Simulation summary

With PBEsol on HSE06 bands with spin–orbit coupling, we obtain for 3C-carborundum (-1.6% strain applied along the [110] axis) an electron mobility averaged over all directions at 300 K of 2357 cm²/(V s), a μn (∥ stress, 300 K) of 2014 cm²/(V s), an average electron mobility perpendicular to the stress at 300 K of 2528 cm²/(V s), a directionally averaged hole mobility at 300 K of 366.8 cm²/(V s), a hole mobility along the stress direction at 300 K of 766.5 cm²/(V s) and a μp (⊥ stress, avg., 300 K) of 166.9 cm²/(V s). Experimentally, unstrained SiC (3C, F-43m) has an electron mobility of 1000 cm²/(V s) (300 K, Hall mobility) and a hole mobility of 40 cm²/(V s) (298 K).
With PBEsol on HSE06 bands with spin–orbit coupling, we obtain for HfPtSi [F4̄3m] an electron mobility averaged over all directions at 300 K of 56.76 cm²/(V s), an electron mobility at 300 K averaged over directions in the strained plane of 56.76 cm²/(V s), a μe,⊥(300 K) along the strain-plane normal of 56.76 cm²/(V s), a directionally averaged hole mobility at 300 K of 126.3 cm²/(V s), an average hole mobility in the strained plane at 300 K of 126.3 cm²/(V s) and a component of the hole mobility tensor normal to the strained plane at 300 K of 126.3 cm²/(V s).
Calculations on ScGaN₂ [R3̄m] (+1% (0001) biaxial strain) with PBEsol on HSE06 bands with spin–orbit coupling yield an electron mobility averaged over all directions at 300 K of 255.8 cm²/(V s), an electron mobility at 300 K averaged over directions in the strained plane of 248.8 cm²/(V s), a μe,⊥(300 K) along the strain-plane normal of 269.8 cm²/(V s), a directionally averaged hole mobility at 300 K of 108.7 cm²/(V s), an average hole mobility in the strained plane at 300 K of 45.09 cm²/(V s) and a component of the hole mobility tensor normal to the strained plane at 300 K of 236.0 cm²/(V s).
Calculations on B3 zinc monoxide (+2.25% (001) biaxial strain) with PBEsol on HSE06 bands with spin–orbit coupling yield an electron mobility averaged over all directions at 300 K of 313.2 cm²/(V s), an electron mobility at 300 K averaged over directions in the strained plane of 311.1 cm²/(V s) and a μe,⊥(300 K) along the strain-plane normal of 317.5 cm²/(V s). Experiment gives unstrained ZnO (P63mc) an electron mobility of 190 cm²/(V s) (298 K).
Calculations on gallium monoarsenide (+3% (001) biaxial strain) with PBEsol on HSE06 bands with spin–orbit coupling yield an electron mobility averaged over all directions at 300 K of 11380 cm²/(V s), an electron mobility at 300 K averaged over directions in the strained plane of 10790 cm²/(V s), a μe,⊥(300 K) along the strain-plane normal of 12580 cm²/(V s), a directionally averaged hole mobility at 300 K of 1301 cm²/(V s), an average hole mobility in the strained plane at 300 K of 798.9 cm²/(V s) and a component of the hole mobility tensor normal to the strained plane at 300 K of 2306 cm²/(V s). Experiment gives unstrained GaAs (F-43m) a hole mobility of 450 cm²/(V s) (295 K, Hall mobility). Experiment gives unstrained GaAs (zinc blende, F-43m) an electron mobility of 0.85 m²/(V s) (298 K).
With PBEsol on HSE06 bands with spin–orbit coupling, we obtain for zinc-blende ZnS [F4̄3m] an electron mobility averaged over all directions at 300 K of 460.4 cm²/(V s), an electron mobility at 300 K averaged over directions in the strained plane of 460.4 cm²/(V s), a μe,⊥(300 K) along the strain-plane normal of 460.4 cm²/(V s), a directionally averaged hole mobility at 300 K of 47.27 cm²/(V s), an average hole mobility in the strained plane at 300 K of 47.27 cm²/(V s) and a component of the hole mobility tensor normal to the strained plane at 300 K of 47.27 cm²/(V s). Experiment gives it an electron mobility of 0.014 m²/(V s), or 140 cm²/(V s) (zincblende, 293 K) and a hole mobility of 0.001 m²/(V s) (cubic, 298 K).
Calculations on wurtzite InN [P63mc] with PBEsol on HSE06 bands with spin–orbit coupling yield an electron mobility averaged over all directions at 300 K of 4946 cm²/(V s), an in-plane (basal) electron mobility at 300 K of 5189 cm²/(V s), a mobility of electrons parallel to the c axis at T = 300 K of 4459 cm²/(V s), a directionally averaged hole mobility at 300 K of 51.42 cm²/(V s), a basal-plane μp at 300 K of 56.30 cm²/(V s) and an out-of-plane (c-axis) hole mobility at 300 K of 41.67 cm²/(V s). In experiments on it, the electron mobility is 3100 cm²/(V s) (300 K, Hall mobility, relatively pure samples), the electron mobility is 3200 cm²/(V s) (wurtzite, 298 K, low doping), the electron mobility is 3300 cm²/(V s) and the hole mobility is 30 cm²/(V s) (wurtzite, 300 K).
Calculations on GeSiC₂ [P6̄m2] (-1% strain applied along the [11̄00] axis) with PBEsol on HSE06 bands with spin–orbit coupling yield an electron mobility averaged over all directions at 300 K of 148.7 cm²/(V s), a μn (∥ stress, 300 K) of 203.0 cm²/(V s), an average electron mobility perpendicular to the stress at 300 K of 121.5 cm²/(V s), a directionally averaged hole mobility at 300 K of 45.68 cm²/(V s), a hole mobility along the stress direction at 300 K of 60.57 cm²/(V s) and a μp (⊥ stress, avg., 300 K) of 38.24 cm²/(V s).